First-principles data

PBEsol predicts that MgZnO2 (space group Pmn21) has a volume per atom of 11.9 Å3/atom.
r2SCAN gives CdMgO<sub>2</sub> (space group P4/mmm) a calculated energy gap of 0.94 eV.
PBE predicts that a neutral ruthenium monovacancy in marcasite-type ruthenium diantimonide (supercell size: 24 atoms, chemical potential limit: Ru-rich) has an E<sub>form</sub> of 1.77 eV.
PBE gives N<sub>3</sub>Sc<sub>2</sub>Y(010) surface (space group Immm) (4.7 Å thick film) an ionization potential (IP) of 3.11 eV.
Measurements on GaSe (P-6m2) find a work function of 5.2 eV (ultraviolet photoemission in ultrahigh vacuum). LDA gives gallium(II) selenide(10-10) surface (space group P6<sub>3</sub>/mmc) (16.3 Å thick film) an E<sub>vac</sub> − E<sub>F</sub> of 5.15 eV.
PBE gives KCd13 (space group Fm-3c) (remark: doubtful: the k-mesh, or the interpolation on it, may be too coarse) a near-Fermi-level density of states (DOS, window half-width ≈ 0.4 eV) of 0.232 states/eV per atom.
PBE predicts that substitutional phosphorus on the sulfur site in Ag<sub>4</sub>HfS<sub>4</sub> (space group I-42m) (1 of 16 replaced) has a calculated largest gap near E<sub>F</sub> of 0.817 eV and a calculated ε(lowest unoccupied) − ε(highest occupied) of 0.000 eV.
LDA (VWN) gives the (111) surface of W (space group Im-3m) (10.9 Å film) a near-Fermi-level density of states (DOS, window half-width ≈ 0.2 eV) of 0.472 states/eV per atom.
PBEsol gives a neutral Zn-on-Au antisite in B2 AuZn (space group Pm-3m) (32-atom cell) a near-Fermi-level density of states (DOS, window half-width ≈ 0.4 eV) of 0.231 states/eV per atom.
PBE predicts that C<sub>3</sub>GeSi<sub>6</sub>Sn<sub>2</sub> (space group P1) (remark: doubtful: it includes the strain energy of another functional's geometry) has a mixing energy relative to Si<sub>3</sub>Ge<sub>2</sub>Sn and Si<sub>3</sub>C<sub>2</sub>Sn in the Cm structure of 67.34 meV atom⁻¹.
HSE03 predicts that GeO<sub>6</sub>SiZr (space group P2) has a calculated energy gap of 6.01 eV.
PBE gives GeSi<sub>3</sub> (space group R-3) a near-Fermi-level density of states (DOS, window half-width ≈ 0.4 eV) of 0.130 states/eV per atom.
PBE+D3(BJ) predicts that a (110) surface slab of cuprous chloride (roughly 9 Å in thickness, outermost Cl sites occupied by I) has a conduction band minimum below the vacuum level of 3.70 eV.
PBEsol predicts that GaO<sub>3</sub>Sc (space group R32) has a length of lattice vector a of 5.154 Å, a unit-cell parameter c of 13.93 Å, a calculated density of 5.059 g cm⁻³, a mean distance to the closest neighbouring atom of 1.994 Å and an average nearest-neighbor distance around Ga (CN = 6) of 2.027 Å.
rev-vdW-DF2 predicts that a neutral tungsten-on-tellurium antisite defect (site 2 of 3) in MoSeTe<sub>3</sub>W (space group P3m1) (24-atom host supercell, chemical potentials taken from the elemental phases) has an E<sub>form</sub> of 4.54 eV.
PBEsol+D3(BJ) predicts that epsilon-Au<sub>3</sub>In(100) surface (9.4 Å thick film) has a near-Fermi-level density of states (DOS, window half-width ≈ 0.2 eV) of 0.371 states/eV per atom.
r2SCAN predicts that CoNiPd<sub>2</sub> (space group Cmmm) has a near-Fermi-level density of states (DOS, window half-width ≈ 0.4 eV) of 0.983 states/eV per atom, a spin polarisation in the vicinity of the Fermi level of -71.31 % and a largest local magnetic moment (spin contribution) of 2.195 μ_B.
PBEsol predicts that a 2D sheet of Ge<sub>3</sub>S<sub>2</sub>Se<sub>6</sub>Sn (remark: doubtful) has a conduction band minimum below the vacuum level of 5.58 eV.
HSE06 predicts that tantalum arsenide(100) surface (space group I4<sub>1</sub>md) (3.5 Å thick film) has a conduction band minimum below the vacuum level of 4.65 eV.
PBEsol gives dizirconium silicide(101) surface (space group I4/mcm) (4.1 Å thick film) an E<sub>vac</sub> − E<sub>F</sub> of 3.52 eV.
PBEsol predicts that B<sub>4</sub>Ta<sub>3</sub>V<sub>3</sub> (space group P2/m) has a bulk elastic modulus of 269 GPa.
LDA gives CN<sub>2</sub>Ti<sub>2</sub>V(11-20) surface (space group P3m1) (8.9 Å thick film) (remark: doubtful: it includes the strain energy of another functional's geometry) a surface energy γ of 3.29 J m⁻².
PBE predicts that Ge<sub>2</sub>NiPd (space group Pmn2<sub>1</sub>) has a near-Fermi-level density of states (DOS, window half-width ≈ 0.2 eV) of 0.282 states/eV per atom, a polycrystalline shear modulus in the Voigt-Reuss-Hill approximation of 48.93 GPa and a VRH Young's modulus of 129.5 GPa.
PBEsol predicts that As<sub>2</sub>Ga<sub>4</sub>InP<sub>3</sub> (space group Cm) has a volume per atom of 22.0 Å3/atom.